SrCaRuO₄ [I4mm] / MACE-MPA-0 (machine-learned potential) / mean atomic volume 13.4 Å^3/atom
KScF₄ [I-4m2] / r2SCAN meta-GGA / mean atomic volume 16.1 Å^3/atom [measured: KScF4 (C2/m): volume = 16.71 Å³/atom (293 K, diffraction)]